Calculated properties

With r²SCAN + SOC, we obtain for GdHSe [P-6m2, hexagonal] an orbital moment of Gd for a-axis magnetisation of 0.012 Bohr magnetons and an orbital contribution to the Gd magnetic moment with spins oriented along the c axis of 0.013 Bohr magnetons.

With r²SCAN with hybrid band edges, we obtain for the amorphous YO0.91N0.39/Ga2AsP insulator-semiconductor interface (remark: a learned potential made the glass; this method failed its lab check) a conduction band offset (barrier for electrons) of 0.654 eV.

With r²SCAN+rVV10 with HSE06 band edges, we obtain for the 2D heterostructure PbI2/BiITe a conduction band offset (PbI2 relative to BiITe) of 0.404 eV.

Calculations on Ba2CeTcO6 [Fm-3m] with r²SCAN + SOC yield an orbital contribution to the Ce magnetic moment with spins oriented along the c axis of -0.040 Bohr magnetons, an orbital contribution to the Tc magnetic moment with spins oriented along the c axis of -0.050 Bohr magnetons, an orbital contribution to the O magnetic moment with spins oriented along the c axis of 0.002 Bohr magnetons, an orbital moment of Ce for a-axis magnetisation of -0.002 Bohr magnetons, an orbital moment of Tc for a-axis magnetisation of -0.048 Bohr magnetons and an orbital moment of O for a-axis magnetisation of 0.002 Bohr magnetons.

Calculations on gold-197 Mössbauer spectra of intermetallic Nb2PtAu [Cmmm, orthorhombic] with DFT (r2SCAN) yield a ΔEQ(Au) of -1.78 mm/s, a gold electric field gradient (Vzz) of -16.5 ×10²¹ V/m² and a gold electric field gradient (EFG) asymmetry parameter of 0.29.

With r²SCAN with HSE06 band edges, we obtain for a Ti-on-Li antisite defect in lithium titanium oxide (Li2Ti6O13) [C2/m, monoclinic] a zero-phonon transition energy for hole capture by the q = +2 defect of 2.37 eV, a lattice reorganization energy λ (h⁺ capture, initial q = +2) of 0.94 eV, an average phonon energy ⟨ħω⟩ for hole trapping at a defect of charge +2 of 79 meV, a classical barrier height Eb for nonradiative h⁺ capture at q = +2 of 0.55 eV, an Eem (radiative h⁺ capture, initial charge +2) of 1.43 eV and an emission linewidth at room temperature for hole capture by the +2 charge state of 0.67 eV.

With DFT (r2SCAN), we obtain for iridium-193 Mössbauer spectra of intermetallic La5Ir2Ag [I4/mcm, tetragonal] a ΔEQ(Ir) of 1.16 mm/s, an iridium electric field gradient (Vzz) of 6.52 ×10²¹ V/m² and an iridium electric field gradient (EFG) asymmetry parameter of 0.98.

With r²SCAN+rVV10 with HSE06 band edges, we obtain for monolayer PbI2 in contact with Ta(110) (remark: the sheet didn't stay whole; this method failed a lab check: a barrier's change between two contacts, against spectra) a Schottky barrier Φn of 0.833 eV.

Calculations on intermetallic Pd2PtAg6 [C2/m, monoclinic] with DFT (r2SCAN) yield a platinum electric field gradient (Vzz) of 1.77 ×10²¹ V/m² and a platinum electric field gradient (EFG) asymmetry parameter of 0.03.

Calculations on intermetallic VRh3Ga2 [P4/mmm, tetragonal] with r²SCAN + SOC yield a magnetic anisotropy energy density of 0.027 MJ/m³ and a magnetocrystalline anisotropy energy of 0.014 meV per magnetic atom.

As measured, BiMnO3 (C2/c) has a = 9.552, b = 5.627, c = 9.878 Å (single crystal, 300 K, single-crystal X-ray diffraction, on the paper's own axes). Calculations on monoclinic BiMnO3 [C2/c, monoclinic] with B3LYP yield a lattice parameter a of 9.753 Å, a b of 5.763 Å, a lattice constant c of 10.039 Å and a β of 111.96 deg.

Calculations on yttrium platinum silicide (Y2PtSi3) [Imm2, orthorhombic] with DFT (r2SCAN) yield a platinum electric field gradient (Vzz) of 29.5 ×10²¹ V/m² and a platinum electric field gradient (EFG) asymmetry parameter of 0.14.

Calculations on intermetallic RhPt3 [Pmmm, orthorhombic] with r²SCAN + SOC yield an orbital moment of Rh for a-axis magnetisation of 0.018 Bohr magnetons and an orbital moment μL of Rh for b-axis magnetisation of 0.065 Bohr magnetons.

With DFT (r2SCAN), we obtain for intermetallic Y2MgFe2 [Cmmm, orthorhombic] a stiffness constant D in the magnon dispersion E = Dq² of 742 meV Å² and an exchange stiffness parameter of 11 pJ/m.

Calculations on Sn4O(PO4)2 [P2_1/c, monoclinic] with DFT (r2SCAN) yield a Fröhlich electron-phonon coupling parameter for holes of 4.73, a binding energy of the hole polaron of 244 meV and an effective mass of the hole polaron of 11 m0.

With DFT (r2SCAN), we obtain for the amorphous Al0.9Ge0.1O1.55/Ge insulator-semiconductor interface (remark: a learned potential made the glass; this method failed its lab check) a volumetric mass density of the gate dielectric of 3.108 g/cm³ and an ε∞ of the gate dielectric of 2.696.

With r²SCAN with HSE06 band edges, we obtain for interstitial O in Bi2O2(SeO4) [Ccce] (in equilibrium with the phases into which the crystal would decompose) (remark: further charges may be stable) a formation energy in the +2 charge state with the Fermi level at the valence band maximum of 0.21 eV and a formation energy in the +1 charge state with the Fermi level at the valence band maximum of 0.79 eV.

Calculations on Bi2MnSnO6 [R3] with r²SCAN + SOC yield a local orbital moment on Mn with [0.76 0.41 1] as the spin quantisation axis of 0.002 Bohr magnetons and a local orbital moment on Mn with [−0.11 1 0.01] as the spin quantisation axis of 0.003 Bohr magnetons.

Calculations on gold-197 Mössbauer spectra of intermetallic BaAuAl2 [R3m, rhombohedral] with DFT (r2SCAN) yield a ΔEQ(Au) of 2.81 mm/s, a gold electric field gradient (Vzz) of 26.5 ×10²¹ V/m² and a gold electric field gradient (EFG) asymmetry parameter of 0.00.

With DFT (r2SCAN), we obtain for intermetallic Fe3Ga2 [C2/m, monoclinic] an electronic density of states at the Fermi level N(EF) of 0.47 per eV per atom.

Calculations on platinum telluride (Pt3Te8) [R-3, rhombohedral] with r²SCAN+rVV10 yield a hyperbolic bandwidth of 0.00 eV.

With r²SCAN + SOC, we obtain for intermetallic Fe3Ni3Al2 [Pmmm, orthorhombic] a magnetic anisotropy energy density of 0.38 MJ/m³, a magnetocrystalline anisotropy energy of 0.044 meV per magnetic atom, a μ₀H_a of 0.80 T, a magnetic hardness parameter κ of 0.58 and a theoretical maximum energy product of 282 kJ/m³.

Calculations on iridium-193 Mössbauer spectra of intermetallic CrNi2Ir [P4/mmm, tetragonal] with DFT (r2SCAN) yield a ΔEQ(Ir) of -0.96 mm/s, an iridium electric field gradient (Vzz) of -6.24 ×10²¹ V/m² and an iridium electric field gradient (EFG) asymmetry parameter of 0.00.

Calculations on gold-197 Mössbauer spectra of AuGe5Te4 [Cm, monoclinic] with r²SCAN+rVV10 yield a ΔEQ(Au) of -1.35 mm/s, a gold electric field gradient (Vzz) of -12.7 ×10²¹ V/m² and a gold electric field gradient (EFG) asymmetry parameter of 0.07.